{"formula": "MoIn3Al8Sb12", "sg": "P1", "xc": "r2SCANh", "V/N [Å³/atom]": 31}
{"formula": "MgBe2N2", "sg": "P-3m1", "case": "neutral vacancy on the Mg sublattice (V_Mg), Mg-rich limit", "xc": "DFT-r2SCAN", "formation energy [eV]": 5.0}
{"formula": "Zr2CoCuGe2", "sg": "Pmc21", "case": "(102) slab", "xc": "r2SCAN+rVV10", "surface energy [J/m2]": 1.9}
{"formula": "Li2CaHfF8", "sg": "I-4", "experiment": "volume 11.43 Å³/atom (diffraction)", "xc": "DFT-r2SCAN", "V/N [Å³/atom]": 11}
{"formula": "ordered In0.5Ga0.5AlO3", "sg": "C2/c", "case": "(100) slab", "xc": "DFT-r2SCAN", "IP [eV]": 7.6}
{"formula": "ZrMnPd6", "sg": "P4/mmm", "xc": "DFT-r2SCAN", "remark": "the magnetic order is undecided", "net magnetic moment μ [Bohr magnetons per atom]": 0.6}
{"formula": "PrBi7Ti6O24", "sg": "P1", "case": "(010) slab", "xc": "DFT-r2SCAN", "surface energy [J/m2]": 1.1}
{"formula": "titanyl sulfate", "sg": "Pnma", "xc": "DFT-r2SCAN", "net magnetic moment μ [Bohr magnetons per atom]": 0.0}
{"formula": "Mo3Rh4", "sg": "Immm", "xc": "DFT-r2SCAN", "V/N [Å³/atom]": 14}
{"formula": "Nb8Os", "sg": "I4/mmm", "xc": "DFT-r2SCAN", "V/N [Å³/atom]": 17}
{"formula": "ZnBe15Te8S8", "sg": "C2", "xc": "r2SCANh", "computed band gap including spin-orbit coupling [eV]": 2.98, "calculated density [g/cm3]": 4.16, "E_hull (compound itself excluded from the hull) [meV atom⁻¹]": 88}
{"formula": "YCuTe2", "sg": "P2/m", "xc": "r2SCAN+rVV10", "electron density-of-states effective mass [m0]": 0.30, "DOS effective mass md* for holes [m0]": 0.79, "closest approach in energy of the next band to the lowest conduction band in the vicinity of the CBM [eV]": 0.58, "electron effective mass in the lightest direction [m0]": 0.21, "largest principal value of the conduction-band effective mass tensor [m0]": 0.47, "energy separation between the CBM and the opposite-spin conduction band edge [eV]": 0.00}
{"formula": "ScSb15O24", "sg": "Pm", "xc": "DD-r2SCANH with spin-orbit coupling", "Eg^dir − Eg (DD-r2SCANH) [eV]": 0.06}
{"formula": "LiBaSb", "sg": "P63/mmc", "xc": "DFT-HSE06", "computed energy band gap [eV]": 1.3}
{"formula": "TaFeSi", "sg": "Pnma", "case": "(210) surface", "xc": "DFT-r2SCAN", "surface energy [J/m2]": 2.3}
{"formula": "ZrWMo", "sg": "Imma", "case": "(031) slab", "xc": "DFT-r2SCAN", "surface energy [J/m2]": 3.1}
{"formula": "defect chalcopyrite HgAl2Te4", "xc": "DFT-HSE06", "computed energy band gap [eV]": 2.0}
{"formula": "La2CuAl7", "sg": "P4mm", "xc": "DFT-r2SCAN", "net magnetic moment μ [Bohr magnetons per atom]": 0.0}
{"formula": "Zr3Ga", "sg": "Pm-3m", "xc": "DFT-PBEsol", "ΔEf [eV per atom]": -0.4}
{"formula": "La2IrZn3", "sg": "Cm", "xc": "DFT-r2SCAN", "elastic shear modulus [GPa]": 17, "modulus of elasticity [GPa]": 46}
{"formula": "Nd5AsSe5", "sg": "C2/m", "xc": "DFT-r2SCAN", "bulk modulus K [GPa]": 63}
{"formula": "MnV2TeO7", "sg": "P-1", "xc": "DFT-r2SCAN", "calculated density [g/cm3]": 4.62, "E_hull (compound itself excluded from the hull) [meV atom⁻¹]": 18, "cohesion energy [eV per atom]": 5.30}
{"formula": "RbNbSBr4", "sg": "P4/n", "xc": "DFT-r2SCAN", "elastic shear modulus [GPa]": 5, "modulus of elasticity [GPa]": 13}
{"formula": "Lu3HgSn6", "sg": "Cmmm", "xc": "r2SCAN+rVV10", "calculated density [g/cm3]": 9.85, "E_hull (compound itself excluded from the hull) [meV atom⁻¹]": 15, "cohesion energy [eV per atom]": 4.02, "DOS(EF) [per eV per atom]": 0.39}
{"formula": "Ga2AlN3", "sg": "Cmc21", "xc": "DD-r2SCANH with spin-orbit coupling", "Eg^dir − Eg (DD-r2SCANH) [eV]": 0.00}
{"formula": "Ta2Cr3Si", "sg": "P63/mmc", "xc": "r2SCAN+rVV10", "elastic shear modulus [GPa]": 149, "modulus of elasticity [GPa]": 376}
{"formula": "CuGeAsSe", "sg": "Pca21", "xc": "DFT-r2SCAN", "high-frequency dielectric constant ε∞ (r2SCAN)": 16.39}
{"formula": "Sc3Ge7", "sg": "Cmmm", "xc": "DFT-PBEsol", "Wulff-shape surface energy Σγ_hkl A_hkl/ΣA_hkl [J/m2]": 1.027, "proportion of the equilibrium particle surface occupied by the dominant facet type [%]": 32, "flatness of the equilibrium crystal habit": 1.04, "Wulff shape elongation": 1.06, "sphericity (Wulff construction)": 0.94, "ΔEf (5 nm particle) [eV per atom]": -0.421}
{"formula": "cubic thallium(III) oxide", "experiment": "band gap 1.6 eV (avicennite)", "xc": "DFT-HSE06", "computed energy band gap [eV]": 0.3}
{"formula": "TmNiIr", "sg": "Imma", "case": "(001) surface", "xc": "DFT-r2SCAN", "O adsorption energy (r2SCAN) [eV]": -1.69, "N adsorption energy (r2SCAN) [eV]": -1.20, "r²SCAN adsorption energy difference ΔE_N* − ΔE_O* [eV]": 0.493}
{"formula": "Pr3Ni6Si2", "sg": "Im-3m", "case": "(110) slab", "xc": "DFT-r2SCAN", "r2SCAN-calculated energy of nondissociative adsorption of NH3 [eV]": -0.84}
{"formula": "β1-trinickel silicide", "case": "(221) slab, spin polarization neglected", "xc": "DFT-r2SCAN", "surface energy [J/m2]": 2.4}